{"formula": "Kr", "sg": "P63/mmc", "xc": "HSE06+D3", "theoretical smallest direct gap [eV]": 8.642, "hole mass (harmonic mean over directions) [m_e]": 3.198, "measured": "Kr (Fm-3m): optical gap 10.17 eV (n=1 exciton in vacuum-ultraviolet absorption)"}
{"formula": "B₄P₃As", "sg": "I4̄2m, #121", "case": "-1% uniaxial deformation along [001]", "xc": "DD-RSH-CAM", "theoretical smallest direct gap [eV]": 1.874}
{"formula": "C₅H₃I₂N", "sg": "Fmm2, #42", "xc": "HSE06+D3(BJ)", "theoretical smallest direct gap [eV]": 4.406}
{"formula": "CsGeTaS5", "sg": "P-1", "xc": "r²SCAN", "theoretical smallest direct gap [eV]": 1.373}
{"formula": "barium tin oxide", "sg": "R3̄, #148", "case": "external pressure of 15 GPa", "xc": "DD-RSH-CAM", "theoretical smallest direct gap [eV]": 6.611, "measured": "BaSnO3 (Pm-3m) at ambient pressure: smallest direct gap 3.5 eV (single crystal, onset of direct absorption, approximate, ellipsometry)"}
{"formula": "magnesium mercury sulfide MgHgS₂", "sg": "P2₁/m, #11", "xc": "HSE06", "theoretical smallest direct gap [eV]": 2.224, "hole mass (harmonic mean over directions) [m_e]": 0.498}
{"formula": "intermetallic La₃Cu₃Bi₄", "sg": "I4̄3d, #220", "case": "+2% strain along the [110] axis, no transverse cell relaxation", "xc": "HSE06", "theoretical smallest direct gap [eV]": 0.554}
{"formula": "thallium mercury tin sulfide Tl₂HgSnS₄", "sg": "C2, #5", "xc": "LDA", "theoretical smallest direct gap [eV]": 1.226}
{"formula": "AlAsO4", "sg": "C2221", "xc": "HSE06", "theoretical smallest direct gap [eV]": 6.197, "hole mass (harmonic mean over directions) [m_e]": 2.549}
{"formula": "Ba2AlSbO6", "sg": "Fm-3m", "xc": "MS2", "theoretical smallest direct gap [eV]": 1.991}
{"formula": "PbMgSn₃Se₂Te₃", "sg": "Amm2, #38", "case": "biaxially strained by -0.5% in the (001) plane", "xc": "HSE06", "theoretical smallest direct gap [eV]": 0.547}
{"formula": "caesium hexafluorobromate", "sg": "R3̄m, #166", "case": "+1.5% uniaxial deformation along [0001]", "xc": "HSE06", "theoretical smallest direct gap [eV]": 5.318, "energy relative to the unstrained cell [meV/atom]": 0.015, "uniaxial stress, positive in tension [GPa]": 0.152}